First-principles data

r2SCAN+rVV10 gives Cs2In2(Te4O10)(TeO3)2 (P-1) a cohesive energy per atom of 4.04 eV atom⁻¹. revPBE predicts that IrSn$_{2}$ (Fm$\bar{3}$m) has a lattice parameter a of 6.465 angstrom. Experiment gives it a = 6.34 Å (fluorite, 298 K). HSE06 hybrid DFT gives GdPd (Cmcm) a spin moment of gadolinium of 7.11 μ_B. HSE06 hybrid DFT gives B$_{2}$Bi$_{4}$O$_{9}$ (P2$_{1}$/c) a computed minimum direct energy gap of 4.09 eV. Experiment gives it a band gap of 3.02 eV. PBE0 gives B$_{4}$U (P4/mbm) a lattice parameter a of 7.098 angstrom and a lattice constant c of 4.004 angstrom. As measured, it has a = 7.075, c = 3.979 Å (diffraction). RPBE predicts that MnO$_{4}$W (P2/c) has a V/N of 12.1 A^3/atom. As measured, it has a volume of 11.58 Å³/atom (diffraction). r2SCAN+U gives FeGeH$_{6}$O$_{6}$ (P1) a spin moment of iron of 3.52 μ_B. PBE+D3 gives AlN (remark: the highest of several in any direction) a LO phonon frequency at Γ of 903 1/cm. In experiments on AlN (P63mc), the zone-centre LO phonon is 912 cm⁻¹ (hexagonal, single crystal, E1, infrared spectroscopy).